Calculations on AlIn5WO12 (space group P1) with MACE-MPA-0 (machine-learned potential) yield a volume of 12 Å³/atom. Calculations on BaSe2 (space group C2/c) with PBE+D3 yield a volume of 33 Å³/atom. In the lab, it shows a volume of 33.10 Å³/atom (diffraction). With DFT-r2SCAN, we obtain for AlGaAsP (space group P3m1, no. 156) a volume of 22 Å³/atom. Calculations on SnHf2SiO8 (space group P-1) with DFT-PBE yield a volume of 11 Å³/atom. With DFT-PBEsol, we obtain for B1 strontium monoselenide a volume of 30 Å³/atom. When it is measured, the volume is 30.23 Å³/atom (diffraction). With DFT-PBEsol, we obtain for Mn$_{2}$CaP$_{2}$ (space group P-3m1, no. 164) a volume of 16 Å³/atom. Calculations on Cd3S2Se (space group P3m1) with DFT-PBE yield a volume of 27 Å³/atom. Calculations on Fe$_{9}$Y$_{2}$Gd (space group R3m, no. 160) with SevenNet-0 (machine-learned potential) yield a volume of 15 Å³/atom. With SevenNet-l3i5 (machine-learned potential), we obtain for Co$_{4}$SiGe (space group P2$_{1}$/m, no. 11) a volume of 11 Å³/atom. With DFT-PBEsol, we obtain for Al$_{3}$PAs$_{2}$ (space group P3m1, no. 156) a volume of 22 Å³/atom. Calculations on CSi$_{3}$ (space group Fmm2, no. 42) with DFT-PBE yield a volume of 16 Å³/atom. With MACE-MPA-0 (machine-learned potential), we obtain for In$_{2}$AsP (space group P3m1, no. 156) a volume of 28 Å³/atom.